Computed values

crystal	symmetry	lab value	theory	remark	result
Rb2VI4Cl2	No. 12	-	r2SCAN+U+rVV10	the magnetic order is undecided	largest atomic magnetic moment 1.03 μB; saturation magnetic polarisation J_s 0.00 T; energetic preference for ferromagnetism over the lowest-lying alternative ordering -1 meV per magnetic atom
VMn4B3	I4/mcm	-	r2SCAN	-	largest atomic magnetic moment 2.03 μB; saturation magnetic polarisation J_s 1.02 T; magnitude of the spin polarization at the Fermi level 15 %
LiGdHfO4	No. 58	-	r2SCAN	the magnetic order is undecided	largest atomic magnetic moment 6.85 μB; saturation magnetic polarisation J_s 0.93 T; energetic preference for ferromagnetism over the lowest-lying alternative ordering 0.0 meV per magnetic atom
CrRuAl3	No. 63	-	r2SCAN	-	largest atomic magnetic moment 2.92 μB; saturation magnetic polarisation J_s 0.00 T; magnitude of the spin polarization at the Fermi level 0.00 %; energetic preference for ferromagnetism over the lowest-lying alternative ordering -17 meV per magnetic atom
LaSc3Si3	No. 9	-	r2SCAN	the magnetic order is undecided	largest atomic magnetic moment 0.11 μB; magnitude of the spin polarization at the Fermi level 12 %; energetic preference for ferromagnetism over the lowest-lying alternative ordering 2 meV per magnetic atom
LiMn2Pd3	Pmma	-	r2SCAN	-	largest atomic magnetic moment 4.13 μB; saturation magnetic polarisation J_s 0.00 T; magnitude of the spin polarization at the Fermi level 0.00 %; energetic preference for ferromagnetism over the lowest-lying alternative ordering -85 meV per magnetic atom
SrHf2CoP4	No. 11	-	r2SCAN	-	largest atomic magnetic moment 1.04 μB; saturation magnetic polarisation J_s 0.00 T; magnitude of the spin polarization at the Fermi level 0.00 %; energetic preference for ferromagnetism over the lowest-lying alternative ordering -11 meV per magnetic atom
Fe4RhPd	No. 156	-	r2SCAN	-	largest atomic magnetic moment 3.24 μB; saturation magnetic polarisation J_s 2.00 T; magnitude of the spin polarization at the Fermi level 71 %; energetic preference for ferromagnetism over the lowest-lying alternative ordering 87 meV per magnetic atom
MnFe2S4	No. 31	-	r2SCAN	-	largest atomic magnetic moment 4.06 μB; saturation magnetic polarisation J_s 0.00 T; energetic preference for ferromagnetism over the lowest-lying alternative ordering -459.1 meV per magnetic atom
MnCoIr2	Pmma	-	r2SCAN	-	largest atomic magnetic moment 3.40 μB; saturation magnetic polarisation J_s 0.00 T; magnitude of the spin polarization at the Fermi level 0.00 %; energetic preference for ferromagnetism over the lowest-lying alternative ordering -182 meV per magnetic atom
Ni3Pd13Te2	No. 12	-	r2SCAN	the magnetic order is undecided	largest atomic magnetic moment 1.16 μB; magnitude of the spin polarization at the Fermi level 14 %
Mn7Pd9	No. 139	-	r2SCAN	-	largest atomic magnetic moment 4.17 μB; saturation magnetic polarisation J_s 0.22 T; magnitude of the spin polarization at the Fermi level 28 %; energetic preference for ferromagnetism over the lowest-lying alternative ordering -149 meV per magnetic atom
MgV2Se4	C2/c	-	HSE06+D3	the magnetic order is undecided	largest atomic magnetic moment 1.83 μB; saturation magnetic polarisation J_s 0.34 T; energetic preference for ferromagnetism over the lowest-lying alternative ordering -1 meV per magnetic atom
NiWO4	No. 109	NiWO4 (P2/c): ordered moment = 2.25 μB (for Ni, by neutron diffraction, on a single crystal)	r2SCAN+U	the magnetic order is undecided	largest atomic magnetic moment 1.69 μB; saturation magnetic polarisation J_s 0.36 T; energetic preference for ferromagnetism over the lowest-lying alternative ordering 0.4 meV per magnetic atom
InGaV2O6	No. 62	-	r2SCAN+U	-	largest atomic magnetic moment 1.44 μB; saturation magnetic polarisation J_s 0.00 T; energetic preference for ferromagnetism over the lowest-lying alternative ordering -15 meV per magnetic atom
ZnMn2O4	I41/amd	-	r2SCAN+U	-	largest atomic magnetic moment 3.33 μB; saturation magnetic polarisation J_s 0.00 T; energetic preference for ferromagnetism over the lowest-lying alternative ordering -44 meV per magnetic atom